formula & space group & method & lowest direct quasiparticle bandgap at the evGW₀ level [eV] & experiment \\
\hline
magnesium borohydride & I-4m2 & evGW0 from r2SCAN & 10.83 & - \\
chalcopyrite magnesium silicon nitride & - & evGW0 from r2SCAN & 5.93 & MgSiN2 (Pna21): smallest direct gap 6.35 eV (film, optical transmittance) \\
SrZn2As2 & P-3m1 & evGW0 from r2SCAN & 1.33 & - \\